Calculated properties

ErNi2Si2 (I4/mmm) (+1.5% biaxial strain in the (100) plane) was studied in GGA-PBEsol, where its cell parameter along the c axis equals 9.666 angstrom, its D_calc equals 7.690 g/cm3, its mean nearest-neighbour distance equals 2.422 angstrom, its minimum first-shell distance around Ni equals 2.273 angstrom, its largest Ni–ligand distance in the first coordination shell equals 2.301 angstrom and its lattice strain Δd/d0 of the (100) planes equals -1.348 %. In the lab, unstrained ErNi2Si2 (I4/mmm) shows a = 3.943, c = 9.543 Å (295 K, diffraction).
Within GGA-PBEsol, Bi3Se4Br (C2/m, #12) (uniaxial strain ∥ [010]: -0.8%) is found to have a calculated min. direct gap of 0.997 eV.
HfTi2GeO8 (Imm2, #44) was studied in PBE+U, where its electron effective mass equals 0.80 m_0.
ordered PbSi0.5Ge1.5 (Cm, #8) was studied in GGA-PBEsol, where its volume equals 27.7 A^3/atom.
Sr2RhO2S2 (Imm2, #44) (+2% (001) biaxial strain) was studied in GGA-PBE, where its largest Sr–ligand distance in the first coordination shell equals 3.460 angstrom and its lattice strain Δd/d0 of the (001) planes equals -1.269 %.
Zr2SnGeO8 (Cmm2) was studied in GGA-PBEsol, where its frequency of the lowest Γ-point optical mode (negative values denote imaginary frequencies) equals 71.35 1/cm, its average electronic part of the relative permittivity equals 4.904 and its long-wavelength index of refraction (isotropic average) equals 2.215.
Within SevenNet-0 (machine-learned potential), VNiGeSi (Pm, #6) is found to have a G_VRH of 46.80 GPa, a Hill Young's modulus EH of 128.0 GPa, a VRH Poisson's ratio of 0.367, a longitudinal wave speed cL in a polycrystal of 5.954 km/s, a transverse elastic wave velocity in the polycrystal of 2.730 km/s and a Debye temperature from elastic constants of 380.9 K.
Within PBE+D3, ordered Sn0.5Ge0.5OS (Cmmm, #65) (at the lattice parameters of PbGeO2S2) is found to have a calculated band gap Eg of 0.00 eV.
BaSrZrSnO6 (F-43m, #216) (+0.8% (001) biaxial strain) was studied in rigid-ion Morse (force field), where its elastic strain energy equals 1.948 meV per atom and its average in-plane stress (tensile positive) equals 2.710 GPa.
ordered Si2.5Ge0.5C2 (P3m1, #156) was studied in rVV10, where its volume equals 13.3 A^3/atom.
Within PBE+D3(BJ), Cd3SSe2 (R3, #146) is found to have an electron effective mass of 0.08 m_0.
Within r²SCAN, Mn2SeSO8 (Amm2, #38) (opposite spins on successive (100) layers) is found to have a highest spin moment of any atom of 4.562 μB and an energy relative to the FM-initialized state of -16.64 meV per Mn atom.